DFT results

Compound	Space group	Case	Functional	Result	measured
cubic BiP	F$\bar{4}$3m	-	r2SCAN	density of states within about 0.2 eV of the Fermi level 0.400 states/eV per atom; energy relative to the R3m structure 336.1 meV/atom	-
trigonal Mo$_{2}$N$_{3}$Ta	P$\bar{3}$m1	-	PBE	density of states within about 0.4 eV of the Fermi level 0.418 states/eV per atom	-
orthorhombic N$_{2}$OSi$_{2}$	Cmc2$_{1}$	+3% uniaxial strain parallel to [010]	PBE	lowest optical phonon at the zone centre (negative if imaginary) 166.1 cm⁻¹; mean electronic relative permittivity 3.364; long-wavelength refractive index (mean over directions) 1.834	unstrained N2OSi2 (sinoite, Cmc21): refractive index 1.855 (at 589 nm, middle principal value)
orthorhombic Nb$_{3}$Si$_{4}$Zr	Pmm2	-	PET-OMAD-S (machine-learned potential)	lowest optical phonon at the zone centre (negative if imaginary) 69.02 cm⁻¹	-
GeSb$_{2}$Te$_{4}$	-	atomically thin sheet	LDA	calculated band gap 0.3 eV	-
orthorhombic Ge$_{2}$SSe	Pmn2$_{1}$	-	GW (G0W0@PBE)	calculated smallest direct gap 1.427 eV	Ge2SSe (alloy, Pnma): smallest direct gap 1.38 eV (polarised absorption and photoreflectance)
TiAl2	Cmmm	+2.4% uniaxial strain along [100]	PBE	lowest optical phonon at the zone centre (negative if imaginary) 198.4 cm⁻¹	-
ilmenite-type NaNbO3	R-3	-	PBE+D3(BJ)-ATM	shear modulus (Hill average) 41.01 GPa; Young's modulus (Hill average) 105.8 GPa; elastic constant C11 202.5 GPa; elastic constant C12 98.42 GPa; elastic constant C13 33.17 GPa	-